Calculated properties

LDA run on tetragonal Al2B3N5 in #119 finished: calculated min. direct gap = 3.239 eV
evGW0@PBEsol run on ZrSnS4 in I-4 finished: calculated min. direct gap = 3.119 eV
HSE12 run on orthorhombic Ga2STe2 in #44, at p = 4 GPa finished: calculated min. direct gap = 2.586 eV
HISS+SOC run on monoclinic Sn3Si5GeC3 in #8, -1.5% (001) biaxial strain finished: calculated min. direct gap = 0.722 eV, E(ε) − E(0) = 7.386 meV atom⁻¹, mean in-plane normal stress in the tension-positive convention = -4.555 GPa
MS0 run on cubic Zn4SSe3 in #215 finished: calculated min. direct gap = 1.944 eV
GW (G0W0 from HSE06) run on Cd2Si2P3Bi in C2 finished: calculated min. direct gap = 1.212 eV
SCAN0 run on MgHg5Se4Te2 in P3m1, on the lattice of MgCd5Se4Te2 finished: calculated min. direct gap = 0.579 eV
HSE06 run on trigonal Hf2TiGeC4 in #156, with the lattice vectors of Hf2TiSiC4 finished: calculated min. direct gap = 1.898 eV
DD-RSH-CAM run on orthorhombic Ca2HgF6 in #71, -1.2% (001) biaxial strain finished: calculated min. direct gap = 8.585 eV
CAM-B3LYP run on rhombohedral Na2TlInF6 in #146 finished: calculated min. direct gap = 8.441 eV
SCAN0 run on hexagonal NaZnP in #194 finished: calculated min. direct gap = 2.926 eV
HSE06 run on orthorhombic PdSiSO2 in #51, at p = 4 GPa (remark: doubtful) finished: calculated min. direct gap = 1.524 eV
DSH run on Hf2N2Se in P63/mmc, -0.75% biaxial strain in the (0001) plane finished: calculated min. direct gap = 3.005 eV
HSE06 run on orthorhombic InAl3P3As in #25 finished: calculated min. direct gap = 2.234 eV
r²SCAN0 run on tetragonal SrCu2O4 in #88 finished: calculated min. direct gap = 3.282 eV
RS-DDH run on Mg2SSe in R-3m, +1% biaxial strain in the (0001) plane, other dimensions held finished: calculated min. direct gap = 3.827 eV
GW (G0W0 from r²SCAN) run on rhombohedral CdIn4P4Se in #160, +2.4% [1-100]/[11-20] shear strain finished: calculated min. direct gap = 1.150 eV
HSE06 run on rhombohedral Ba3Lu4O9 in #146, -0.75% strain applied along the [1-100] axis finished: calculated min. direct gap = 5.016 eV [experiment: unstrained Ba3Lu4O9 (R3): band gap = 5.64 eV (powder, diffuse reflectance)]
DD-PBE0 run on wurtzite MgSe in #186, -0.75% strain applied along the [11-20] axis finished: calculated min. direct gap = 4.102 eV [experiment: unstrained MgSe (zinc blende, F-43m): band gap = 4.05 eV (300 K)]
HSE06 run on hexagonal AgCuGa2O4 in #187, at p = 3 GPa finished: calculated min. direct gap = 3.188 eV
LDA run on tetragonal TiSnO4 in #141, with the lattice vectors of HfSnO4 finished: calculated min. direct gap = 2.473 eV
LDA run on tetragonal RbInS2 in #119 finished: calculated min. direct gap = 1.624 eV
HISS run on ScLiSe2 in R3m finished: calculated min. direct gap = 3.459 eV
DD-r²SCANH run on WAlO4 in C2/m, +1% biaxial strain in the (010) plane, other dimensions held finished: calculated min. direct gap = 2.891 eV